crystal & symmetry & functional & result & experimental value \\
\hline
c-BN & - & rVV10 & isotropic modulus of rigidity 374 GPa; orientation-averaged Young's modulus 834 GPa; ν$_{iso}$ 0.114; elastic modulus C$_{11}$ 770 GPa; elastic modulus C$_{12}$ 156 GPa; elastic modulus C$_{13}$ 156 GPa & shear modulus 405 GPa (cubic, polycrystal, 298 K, binderless sintered, grain size 2-12 um), Young's modulus 890 GPa (cubic, polycrystal, sintered single-phase compact), Poisson's ratio 0.15 (cubic), C11 820 GPa (cubic, 298 K), C12 190 GPa \\
NbN & Fm$\bar{3}$m & SCAN & isotropic modulus of rigidity 134 GPa; orientation-averaged Young's modulus 355 GPa; ν$_{iso}$ 0.319; elastic modulus C$_{11}$ 716 GPa; elastic modulus C$_{12}$ 133 GPa; elastic modulus C$_{13}$ 133 GPa & shear modulus 165 GPa (Voigt average of elastic constants measured by neutron scattering), Young's modulus 360 GPa (cubic, 298 K), Poisson's ratio 0.26 (sound velocity), C11 608 GPa (295 K, neutron scattering), C12 134 GPa (295 K, neutron scattering) \\
2H-MoSe$_2$ & P6$_3$/mmc & GGA-PBE & isotropic modulus of rigidity 15.0 GPa; orientation-averaged Young's modulus 36.3 GPa; ν$_{iso}$ 0.210; elastic modulus C$_{11}$ 144 GPa; elastic modulus C$_{12}$ 33.2 GPa; elastic modulus C$_{13}$ 0.7 GPa & C11 191 GPa (single crystal, micro-Brillouin light scattering), C12 49 GPa (single crystal, micro-Brillouin light scattering) \\
GdFeO3 & Pnma & BEEF-vdW & isotropic modulus of rigidity 68.9 GPa; orientation-averaged Young's modulus 180 GPa; ν$_{iso}$ 0.308; elastic modulus C$_{11}$ 242 GPa; elastic modulus C$_{12}$ 124 GPa; elastic modulus C$_{13}$ 114 GPa & - \\
hexagonal WC & P$\bar{6}$m2 & SCAN & isotropic modulus of rigidity 294 GPa; orientation-averaged Young's modulus 715 GPa; ν$_{iso}$ 0.213; elastic modulus C$_{11}$ 740 GPa; elastic modulus C$_{12}$ 256 GPa; elastic modulus C$_{13}$ 189 GPa & shear modulus 262 GPa (298 K), Young's modulus 710 GPa, Poisson's ratio 0.22 (298 K), C11 720 GPa (single crystal), C12 254 GPa (single crystal, ultrasonic pulse-echo), C13 267 GPa (single crystal) \\
sphalerite-type CdTe & - & LDA & isotropic modulus of rigidity 15.3 GPa; orientation-averaged Young's modulus 41.4 GPa; ν$_{iso}$ 0.350; elastic modulus C$_{11}$ 58.3 GPa; elastic modulus C$_{12}$ 39.9 GPa; elastic modulus C$_{13}$ 39.9 GPa & shear modulus 14.2 GPa, Young's modulus 37 GPa (zincblende), Poisson's ratio 0.41 (zincblende), C11 53.8 GPa (zinc blende, 298 K), C12 36.9 GPa (300 K) \\
CeOs$_4$P$_{12}$ & Im$\bar{3}$ & BLYP & isotropic modulus of rigidity 110 GPa; orientation-averaged Young's modulus 264 GPa; ν$_{iso}$ 0.195; elastic modulus C$_{11}$ 294 GPa; elastic modulus C$_{12}$ 69.0 GPa; elastic modulus C$_{13}$ 69.0 GPa & - \\
PbBi$_2$S$_4$ & Pnma & OFR2 & isotropic modulus of rigidity 25.2 GPa; orientation-averaged Young's modulus 63.7 GPa; ν$_{iso}$ 0.265; elastic modulus C$_{11}$ 56.6 GPa; elastic modulus C$_{12}$ 33.2 GPa; elastic modulus C$_{13}$ 19.1 GPa & - \\
alpha-NbO$_2$ & - & HSE06+D3 & isotropic modulus of rigidity 100 GPa; orientation-averaged Young's modulus 266 GPa; ν$_{iso}$ 0.327; elastic modulus C$_{11}$ 464 GPa; elastic modulus C$_{12}$ 100 GPa; elastic modulus C$_{13}$ 190 GPa & shear modulus 97.19 GPa (tetragonal, 296 K, Hill average from single-crystal constants, ultrasonic pulse), Poisson's ratio 0.319 (tetragonal, 296 K, Hill average from single-crystal constants, ultrasonic pulse), C11 433 GPa (295 K, ultrasonic velocities), C12 93 GPa (low-temperature phase (distorted rutile), single crystal, low temperature), C13 171 GPa (low-temperature phase (distorted rutile), single crystal, low temperature) \\
ReB$_4$ & P6$_3$/mmc & GGA-PBE & isotropic modulus of rigidity 223 GPa; orientation-averaged Young's modulus 540 GPa; ν$_{iso}$ 0.210; elastic modulus C$_{11}$ 568 GPa; elastic modulus C$_{12}$ 125 GPa; elastic modulus C$_{13}$ 121 GPa & - \\
PbBrF & P4/nmm & SCAN & isotropic modulus of rigidity 17.0 GPa; orientation-averaged Young's modulus 44.7 GPa; ν$_{iso}$ 0.312; elastic modulus C$_{11}$ 78.5 GPa; elastic modulus C$_{12}$ 38.2 GPa; elastic modulus C$_{13}$ 33.4 GPa & - \\
NH4Cl & P-43m & revPBE & isotropic modulus of rigidity 7.06 GPa; orientation-averaged Young's modulus 18.6 GPa; ν$_{iso}$ 0.314; elastic modulus C$_{11}$ 36.9 GPa; elastic modulus C$_{12}$ 6.5 GPa; elastic modulus C$_{13}$ 6.5 GPa & - \\
hcp Gd & P63/mmc & BEEF-vdW & isotropic modulus of rigidity 21.3 GPa; orientation-averaged Young's modulus 52.6 GPa; ν$_{iso}$ 0.236; elastic modulus C$_{11}$ 65.1 GPa; elastic modulus C$_{12}$ 22.3 GPa; elastic modulus C$_{13}$ 15.0 GPa & shear modulus 22.2 GPa (hcp), Young's modulus 55.8 GPa (hcp), Poisson's ratio 0.259 (α, 298 K), C11 67.83 GPa (single crystal, 300 K), C12 25 GPa (hcp, single crystal, 298 K), C13 20.72 GPa (quoted from Palmer) \\
rock-salt EuTe & Fm$\bar{3}$m & RPBE & isotropic modulus of rigidity 20.9 GPa; orientation-averaged Young's modulus 50.3 GPa; ν$_{iso}$ 0.203; elastic modulus C$_{11}$ 73.1 GPa; elastic modulus C$_{12}$ 5.8 GPa; elastic modulus C$_{13}$ 5.8 GPa & C11 93.6 GPa (77.6 K), C12 6.7 GPa (single crystal, 77.6 K, ultrasonic velocities) \\
hexagonal GaN & - & vdW-DF3-opt2 & isotropic modulus of rigidity 106 GPa; orientation-averaged Young's modulus 265 GPa; ν$_{iso}$ 0.254; elastic modulus C$_{11}$ 334 GPa; elastic modulus C$_{12}$ 120 GPa; elastic modulus C$_{13}$ 84.4 GPa & shear modulus 121 GPa (hexagonal, Voigt average of measured single-crystal stiffnesses), Young's modulus 287 GPa (wurtzite), Poisson's ratio 0.18 (single crystal, 298 K), C11 390 GPa (298 K), C12 145 GPa (wurtzite, single crystal, bulk), C13 106 GPa (wurtzite) \\
RbH$_2$PO$_4$ & I$\bar{4}$2d & LDA & isotropic modulus of rigidity 18.0 GPa; orientation-averaged Young's modulus 46.5 GPa; ν$_{iso}$ 0.291; elastic modulus C$_{11}$ 106 GPa; elastic modulus C$_{12}$ -15.5 GPa; elastic modulus C$_{13}$ 20.3 GPa & C11 66.97 GPa (KDP type, single crystal), C12 -6.4 GPa (tetragonal, single crystal, 298 K), C13 14.92 GPa (tetragonal, single crystal, 293 K) \\
chalcopyrite CuAlS$_2$ & - & GGA-PBEsol & isotropic modulus of rigidity 36.2 GPa; orientation-averaged Young's modulus 95.9 GPa; ν$_{iso}$ 0.325; elastic modulus C$_{11}$ 120 GPa; elastic modulus C$_{12}$ 74.0 GPa; elastic modulus C$_{13}$ 77.1 GPa & - \\
rutile MnF$_2$ & P4$_2$/mnm & MS2 & isotropic modulus of rigidity 27.4 GPa; orientation-averaged Young's modulus 74.8 GPa; ν$_{iso}$ 0.366; elastic modulus C$_{11}$ 104 GPa; elastic modulus C$_{12}$ 84.9 GPa; elastic modulus C$_{13}$ 78.0 GPa & shear modulus 30 GPa (single crystal, Voigt-Reuss-Hill average of measured single-crystal constants), Poisson's ratio 0.346 (rutile, 298 K, Hill average from single-crystal elastic constants, ultrasonic pulse), C11 105 GPa (single crystal, 200 K, ultrasonic velocity), C12 79.5 GPa (rutile, single crystal, 300 K, ultrasonic velocity), C13 70.9 GPa (rutile, single crystal, ultrasonic light diffraction) \\
half-Heusler HfNiSn & - & GGA-PBE & isotropic modulus of rigidity 77.3 GPa; orientation-averaged Young's modulus 193 GPa; ν$_{iso}$ 0.247; elastic modulus C$_{11}$ 238 GPa; elastic modulus C$_{12}$ 70.9 GPa; elastic modulus C$_{13}$ 70.9 GPa & shear modulus 65.9 GPa (half-Heusler, isotropic polycrystal, printed as c44, RUS), Young's modulus 161.1 GPa (half-Heusler, polycrystal, RUS), Poisson's ratio 0.223 (half-Heusler, polycrystal, hot-pressed) \\
ZnCr2O4 & Fd-3m & optB88-vdW & isotropic modulus of rigidity 64.9 GPa; orientation-averaged Young's modulus 174 GPa; ν$_{iso}$ 0.343; elastic modulus C$_{11}$ 256 GPa; elastic modulus C$_{12}$ 150 GPa; elastic modulus C$_{13}$ 150 GPa & - \\
CoF2 & P42/mnm & MS2 & isotropic modulus of rigidity 28.9 GPa; orientation-averaged Young's modulus 79.6 GPa; ν$_{iso}$ 0.376; elastic modulus C$_{11}$ 110 GPa; elastic modulus C$_{12}$ 100 GPa; elastic modulus C$_{13}$ 91.3 GPa & shear modulus 37.71 GPa (rutile, 298 K, Hill average from single-crystal elastic constants, ultrasonic pulse), Poisson's ratio 0.347 (rutile, 298 K, Hill average from single-crystal elastic constants, ultrasonic pulse) \\
rock-salt BaS & Fm$\bar{3}$m & optB86b-vdW & isotropic modulus of rigidity 25.8 GPa; orientation-averaged Young's modulus 65.3 GPa; ν$_{iso}$ 0.264; elastic modulus C$_{11}$ 106 GPa; elastic modulus C$_{12}$ 16.4 GPa; elastic modulus C$_{13}$ 16.4 GPa & - \\
layered lithium cobalt oxide & R-3m & revPBE & isotropic modulus of rigidity 78.6 GPa; orientation-averaged Young's modulus 198 GPa; ν$_{iso}$ 0.261; elastic modulus C$_{11}$ 328 GPa; elastic modulus C$_{12}$ 92.8 GPa; elastic modulus C$_{13}$ 57.5 GPa & shear modulus 80 GPa (pulse-echo ultrasound), Young's modulus 198 GPa (pulse-echo ultrasound), Poisson's ratio 0.24 (pulse-echo ultrasound) \\
gamma-Ni$_{31}$Si$_{12}$ & - & r²SCAN & isotropic modulus of rigidity 75.7 GPa; orientation-averaged Young's modulus 204 GPa; ν$_{iso}$ 0.348; elastic modulus C$_{11}$ 340 GPa; elastic modulus C$_{12}$ 182 GPa; elastic modulus C$_{13}$ 158 GPa & Ni31Si12 (P321): Young's modulus 177 GPa (average for polycrystalline thin film) \\
Ba$_4$Ru$_3$O$_{10}$ & Cmce & optB88-vdW & isotropic modulus of rigidity 45.6 GPa; orientation-averaged Young's modulus 120 GPa; ν$_{iso}$ 0.314; elastic modulus C$_{11}$ 177 GPa; elastic modulus C$_{12}$ 75.2 GPa; elastic modulus C$_{13}$ 69.5 GPa & - \\
alpha-Ca & - & AM05 & isotropic modulus of rigidity 8.27 GPa; orientation-averaged Young's modulus 21.4 GPa; ν$_{iso}$ 0.295; elastic modulus C$_{11}$ 22.7 GPa; elastic modulus C$_{12}$ 14.8 GPa; elastic modulus C$_{13}$ 14.8 GPa & shear modulus 7.4 GPa (fcc), Young's modulus 19.6 GPa (α (fcc)), Poisson's ratio 0.305 (fcc (A1), 348 K), C11 27.8 GPa (inelastic neutron scattering), C12 18 GPa \\
α-MoSi$_2$ & - & MS2 & isotropic modulus of rigidity 192 GPa; orientation-averaged Young's modulus 445 GPa; ν$_{iso}$ 0.161; elastic modulus C$_{11}$ 417 GPa; elastic modulus C$_{12}$ 120 GPa; elastic modulus C$_{13}$ 91.5 GPa & shear modulus 164.8 GPa (tetragonal, sample density 5.991 g/cm3, about 96% dense), Young's modulus 400 GPa (298 K), Poisson's ratio 0.17 (298 K, approximate value), C11 417 GPa, C12 104.2 GPa, C13 83.8 GPa \\
zinc-blende ZnTe & - & MS2 & isotropic modulus of rigidity 25.4 GPa; orientation-averaged Young's modulus 65.0 GPa; ν$_{iso}$ 0.282; elastic modulus C$_{11}$ 71.5 GPa; elastic modulus C$_{12}$ 39.0 GPa; elastic modulus C$_{13}$ 39.0 GPa & shear modulus 23.5 GPa, Young's modulus 61.1 GPa, Poisson's ratio 0.3 (isotropic average of measured elastic constants), C11 71.34 GPa (cubic, single crystal, 298 K), C12 41 GPa (sphalerite, single crystal) \\
B$_4$C & Cm & rev-vdW-DF2 & isotropic modulus of rigidity 198 GPa; orientation-averaged Young's modulus 466 GPa; ν$_{iso}$ 0.176 & B4C (R-3m): shear modulus 200 GPa, Young's modulus 441 GPa (298 K), Poisson's ratio 0.17 (ceramic, density 2.52 g/cm3) \\
rock-salt TiC & - & rVV10 & isotropic modulus of rigidity 175 GPa; orientation-averaged Young's modulus 424 GPa; ν$_{iso}$ 0.211; elastic modulus C$_{11}$ 495 GPa; elastic modulus C$_{12}$ 119 GPa; elastic modulus C$_{13}$ 119 GPa & shear modulus 182 GPa (cubic, 293 K, polycrystal average from single-crystal data), Young's modulus 440 GPa, Poisson's ratio 0.191 (NaCl type, 293 K), C11 513 GPa (halite, single crystal), C12 110 GPa (single crystal) \\
cubic Laves phase LaAl$_2$ & - & rVV10 & isotropic modulus of rigidity 47.1 GPa; orientation-averaged Young's modulus 115 GPa; ν$_{iso}$ 0.221; elastic modulus C$_{11}$ 141 GPa; elastic modulus C$_{12}$ 32.2 GPa; elastic modulus C$_{13}$ 32.2 GPa & C11 144 GPa \\
wurtzite InN & - & HSE06+D3 & isotropic modulus of rigidity 60.3 GPa; orientation-averaged Young's modulus 160 GPa; ν$_{iso}$ 0.326; elastic modulus C$_{11}$ 242 GPa; elastic modulus C$_{12}$ 122 GPa; elastic modulus C$_{13}$ 102 GPa & C12 104 GPa (298 K); InN (P63mc): C11 225 GPa (film, grazing-incidence inelastic x-ray scattering), C13 108 GPa (film, grazing-incidence inelastic x-ray scattering) \\